| formula | symmetry | experimental value | method | volume [Å³/atom] |
|---|---|---|---|---|
| Mo2W2V | C2/m | - | r2SCAN | 15 |
| BaNa2Si2O6 | P21 | volume = 14.02 Å³/atom (diffraction) | r2SCAN | 14 |
| Ga3O3(AsO4) | R3m | - | r2SCAN | 12 |
| tetragonal tin monophosphide | - | - | r2SCAN | 22 |
| BiGa2Ba5 | I4/mcm | - | r2SCAN | 42 |
| chalcopyrite BeSiP2 | - | - | r2SCAN+rVV10 | 17 |
| Ga2Ir2Ba | P4/nmm | - | r2SCAN | 20 |
| Ti4PN3 | P63/mmc | - | r2SCAN | 11 |
| LaSbTe | P4/nmm | - | r2SCAN+rVV10 | 31 |
| Al8Fe3 | C2/c | - | r2SCAN | 14 |
| HgAg2GeS4 | I-4 | - | r2SCAN+rVV10 | 23 |
| WPb2O5 | P21/c | - | r2SCAN+rVV10 | 17 |
| Al3Zn3Ti2 | P4mm | - | r2SCAN | 15 |
| Al2Mg3Se6 | R-3m | - | HSE06 | 24 |